{"formula": "In3GaAs2Sb2", "sg": "Amm2, orthorhombic", "case": "biaxially strained by +2% in the (010) plane", "xc": "DFT-r2SCAN", "unit-cell parameter a [Å]": 4.482, "unit cell dimension b [Å]": 8.723, "lattice constant c [Å]": 12.73, "mass per unit volume [g/cc]": 5.389, "average nearest-neighbour interatomic distance [Å]": 2.657, "shortest In nearest-neighbour distance [Å]": 2.659}
{"formula": "C7H3ClN2O2", "sg": "P-1", "case": "at 1.5 GPa", "xc": "DSH", "theoretical VBM–CBM gap [eV]": 5.18}
{"formula": "Ni4Pt4Cu", "sg": "I4/mmm, tetragonal", "case": "biaxially strained by +3% in the (110) plane", "xc": "DFT-PBEsol", "out-of-plane strain normal to (110) [%]": -4.070}
{"formula": "ScIrCoGe", "sg": "F-43m", "case": "at 20 GPa", "xc": "DFT-r2SCAN", "cell volume per atom [Å³ per atom]": 13.2}
{"formula": "Mo2RhNi", "sg": "Pmmn, orthorhombic", "xc": "MACE-MPA-0 (machine-learned potential)", "remark": "without LO-TO splitting", "highest optical phonon frequency at Γ [cm^-1]": 210}
{"formula": "MgSnS2", "sg": "P4/mmm, tetragonal", "xc": "DFT-r2SCAN", "near-Fermi-level density of states (DOS, window half-width ≈ 0.4 eV) [states/eV per atom]": 0.048, "ΔE relative to the Pmmm configuration [meV per atom]": 53.26}
{"formula": "In2Ga5As5Sb2", "sg": "R3m, rhombohedral", "case": "under 4 GPa", "xc": "DFT-r2SCAN", "cell volume per atom [Å³ per atom]": 24.7}
{"formula": "yttrium tantalate", "sg": "P-4m2, tetragonal", "xc": "SevenNet-0 (machine-learned potential)", "lowest zone-centre optic mode frequency (negative when imaginary) [cm^-1]": -133.0}
{"formula": "DyMnSb2", "sg": "P4/nmm, tetragonal", "xc": "DFT-HSE06", "total magnetic moment per atom [Bohr magnetons per atom]": 1.36}
{"formula": "LaRu2Si", "sg": "Cmcm, orthorhombic", "xc": "DFT-r2SCAN", "cell volume per atom [Å³ per atom]": 19.0}
{"formula": "Ga2TeS", "sg": "P3m1, trigonal", "case": "P3m1 site ordering, fraction of unlike pairs = 17%", "xc": "MACE-MPA-0+D3(BJ) (machine-learned potential)", "configurational energy relative to the ordered P-3m1 structure containing 0% unlike pairs [meV per atom]": 0.213}
{"formula": "chalcopyrite silver aluminium selenide", "case": "biaxially strained by -1% in the (001) plane", "xc": "DFT-HSE06", "cell volume per atom [Å³ per atom]": 24.6, "measured": "unstrained AgAlSe2 (I-42d): volume 23.83 Å³/atom (diffraction)"}
{"formula": "Ca3La3As2PS3", "sg": "Cm, monoclinic", "xc": "DFT-PBEsol", "remark": "doubtful", "CBM effective mass [mₑ]": 0.30}
{"formula": "Na2LaYS4", "sg": "P2/m", "case": "on the lattice of Na2LaYSe4", "xc": "TPSSh", "theoretical min. direct gap [eV]": 3.412}
{"formula": "Zn3SSeTe", "sg": "Imm2", "case": "+3% uniaxial strain along [010]", "xc": "DFT-PBEsol", "CBM effective mass [mₑ]": 0.10}
{"formula": "CeP5", "sg": "P21/m", "xc": "PBEsol+D4", "near-Fermi-level density of states (DOS, window half-width ≈ 0.4 eV) [states/eV per atom]": 1.458, "maximum site-projected spin moment [μB]": 0.000}
{"formula": "body-centered cubic argon", "xc": "PET-OMat-S+D3(BJ) (machine-learned potential)", "cell volume per atom [Å³ per atom]": 39.9}
{"formula": "NaBaOH", "sg": "P4/nmm", "xc": "MACE-MPA-0 (machine-learned potential)", "ΔH_f [eV atom⁻¹]": -1.38}
{"formula": "1T-tin diselenide", "sg": "P-3m1, trigonal", "case": "biaxially strained by +0.75% in the (10-10) plane", "xc": "MS-PBEl", "remark": "doubtful", "harmonic average of the effective mass of holes over crystal directions [mₑ]": 0.453}
{"formula": "TlAu2PO4", "sg": "I-42m, tetragonal", "xc": "BLYP", "CBM effective mass [mₑ]": 0.52}
{"formula": "Zr2CoGe2", "sg": "C2/m, monoclinic", "case": "under 15 GPa", "xc": "DFT-PBEsol", "cell volume per atom [Å³ per atom]": 15.2}
{"formula": "Ca3LaSe4", "sg": "Cmmm, orthorhombic", "xc": "DFT-PBEsol", "near-Fermi-level density of states (DOS, window half-width ≈ 0.2 eV) [states/eV per atom]": 0.262}
{"formula": "La3Pt2O7", "sg": "I4/mmm, tetragonal", "xc": "r2SCAN+rVV10", "cell volume per atom [Å³ per atom]": 14.0}
{"formula": "Nb2WSi3C6", "sg": "P3m1", "case": "+2% uniaxial strain along [1-100], other dimensions held", "xc": "DFT-r2SCAN", "near-Fermi-level density of states (DOS, window half-width ≈ 0.4 eV) [states/eV per atom]": 0.264, "E(ε) − E(0) [meV per atom]": 5.283, "σ (uniaxial, tension positive) [GPa]": 7.091}